Computed values

rhombohedral HgGa4As4Se (space group #160) / r²SCAN+rVV10 / shear elastic modulus: 38 GPa / Young modulus: 97 GPa
tetragonal CuMg2AlTe4 (space group #82) / r²SCAN+rVV10 / shear elastic modulus: 18 GPa / Young modulus: 48 GPa
WPtAg (space group P2/m) / r2SCAN / shear elastic modulus: 75 GPa / Young modulus: 201 GPa
cubic LiPt4Sn7 (space group #215) / r2SCAN / shear elastic modulus: 35 GPa / Young modulus: 93 GPa
monoclinic Cs3BS3 (space group #14) / r2SCAN / shear elastic modulus: 7 GPa / Young modulus: 18 GPa
rhombohedral Ca3MoO6 (space group #146) / r²SCAN+U / shear elastic modulus: 55 GPa / Young modulus: 143 GPa
triclinic copper metavanadate (CuV2O6) (space group #2) / r²SCAN+U / shear elastic modulus: 42 GPa / Young modulus: 104 GPa
Hf9C2N8 (space group P-1) / r2SCAN / shear elastic modulus: 171 GPa / Young modulus: 416 GPa
triclinic Ta2VO3(AsO4)3 (space group #2) / r²SCAN+D4 / shear elastic modulus: 61 GPa / Young modulus: 144 GPa
triclinic La3GdW6O23F (space group #1) / r2SCAN / shear elastic modulus: 26 GPa / Young modulus: 67 GPa
tetragonal LuHf2Pt3Sn2Bi (space group #115) / r2SCAN / shear elastic modulus: 63 GPa / Young modulus: 164 GPa
tetragonal pentamolybdenum trisilicide (space group #140) / r2SCAN / shear elastic modulus: 131 GPa / Young modulus: 337 GPa; vs experiment: shear modulus = 126 GPa (single crystal, average of single-crystal elastic constants), Young's modulus = 323 GPa (single crystal, average of single-crystal elastic constants)
tetragonal germanium monosulfide (GeS) (space group #87) / r²SCAN+rVV10 / shear elastic modulus: 20 GPa / Young modulus: 48 GPa
Li2SnO3 (space group C2/c) / r2SCAN / shear elastic modulus: 76 GPa / Young modulus: 187 GPa
tetragonal Zn4AlAsS4 (space group #82) / r2SCAN / shear elastic modulus: 35 GPa / Young modulus: 90 GPa
pyrite-type nickel diarsenide / LDA / shear elastic modulus: 70 GPa / Young modulus: 180 GPa